Calculated properties

| crystal | space group | system | measured | theory | result |
|---|---|---|---|---|---|
| MgCd$_3$SSe$_3$ | P3m1, no. 156 | (0001) in-plane biaxial strain of -3% | - | HSE | calculated band gap 1.91 eV |
| VPd$_4$Au$_3$ | Fmmm, no. 69 | - | - | GGA-PBEsol | E$_{form}$ -0.16 eV atom⁻¹ |
| In$_3$GaP$_4$ | Amm2, no. 38 | - | In0.75Ga0.25P (P63mc): band gap = 1.6 eV (nanostructure, 10 K, photoluminescence assigned to band-to-band emission) | r²SCAN | calculated minimum direct energy gap 0.970 eV |
| Mg$_6$S$_4$SeTe | Cm, no. 8 | - | - | GGA-PBEsol | calculated minimum direct energy gap 1.739 eV |
| BaMn$_2$Pb$_2$ | I4/mmm, no. 139 | - | - | HSEsol | calculated band gap 0.00 eV |
| Ni$_3$Fe | I4/mmm, no. 139 | - | - | r²SCAN | calculated density 8.883 g/cm^3; average nearest-neighbor distance 2.483 Å; a 3.515 Å; unit cell dimension c 7.019 Å; average nearest-neighbor distance at the 12-coordinate Fe site 2.484 Å |
| MgAl2O4 spinel | Fd-3m | -0.5% biaxial strain in the (110) plane | - | GGA-PBEsol | CBM effective mass 0.38 m0 |
| Cd$_2$RhAl$_3$ | R$\bar{3}$m, no. 166 | 10 GPa | - | PET-OMat-S (machine-learned potential) | atomic volume 16.0 Å³/atom |
| Ba5AuZn4 | P4/mmm | - | - | r²SCAN | E$_{form}$ -0.27 eV atom⁻¹ |
| K$_5$PtAgO$_2$ | P4/mmm, no. 123 | - | - | r²SCAN | compression modulus 24 GPa |
| CaBi$_2$O$_6$ | P$\bar{3}$1m, no. 162 | (10$\bar{1}$0) in-plane biaxial strain of +1% | - | r²SCAN | strain energy per atom 1.004 meV per atom; avg. in-plane stress (+ = tension) 1.333 GPa |
| In$_2$GaAlP$_4$ | R3m, no. 160 | (0001) in-plane biaxial strain of -0.8% | unstrained Al0.25Ga0.25In0.5P (alloy, F-43m): band gap = 2.25 eV (disordered alloy, at direct-indirect crossover composition) | LAK | calculated band gap 1.77 eV |
| InNbPt2 | P4/mmm | - | - | PET-OMAD-S (machine-learned potential) | compression modulus 172 GPa |
| Ag$_2$VPO$_6$ | C2/m, no. 12 | (100) in-plane biaxial strain of +2% | unstrained Ag2VPO6 (C2/m): volume = 12.33 Å³/atom (diffraction) | GGA-PBEsol | atomic volume 12.5 Å³/atom |
| Ca2TiO4 | I4/mmm | - | - | MACE-MPA-0 (machine-learned potential) | atomic volume 12.7 Å³/atom |
| Pd6SbTe2 | I4mm | -1% biaxial strain in the (001) plane | - | GGA-PBEsol | mean density of states in a window of roughly ±0.2 eV centred on E$_F$ 0.627 states/eV per atom; strain energy per atom 1.362 meV per atom; avg. in-plane stress (+ = tension) -0.914 GPa |